DFT results

trigonal Ga₂Co₂Se₅ in P-3m1
functional: v2-sregTM
degree of spin polarisation around E_F: 98.48 %
maximum local spin moment: 1.138 μB

SrOsF6 in R-3m
functional: r²SCANh
magnetization M: 0.2 μ_B/atom

Ba2DyBiO6 in Fm-3m, at 2 GPa
functional: GGA-PBEsol
degree of spin polarisation around E_F: -96.43 %
maximum local spin moment: 4.901 μB

orthorhombic SnSc₂Sb in Cmcm
functional: r²SCAN-L
cell volume per atom: 25 Å3/atom

tetragonal hafnium silicon selenide in P4/nmm, (100) plane strained biaxially by +2%
functional: LDA
cell volume per atom: 18 Å3/atom
measured: unstrained HfSiSe (P4/nmm): volume = 18.27 Å³/atom (diffraction)

hexagonal Al₄SiC₄ in P6₃mc, [0001] axis strained uniaxially by +1%
functional: r²SCAN
theoretical E_g: 1.4 eV
measured: unstrained Al4SiC4 (hexagonal, P63mc): band gap = 2.4 eV (single crystal, UV-Vis-NIR transmittance)

triclinic C₈H₁₂P₄ in P-1, pressurized to 1.5 GPa
functional: HSE06+D3(BJ)
theoretical direct band gap: 2.857 eV
reciprocal of the direction-averaged inverse hole effective mass: 1.149 m0

monoclinic SbSe₂ in C2/m
functional: PET-OMAD-S+D3(BJ) (machine-learned potential)
cell volume per atom: 24 Å3/atom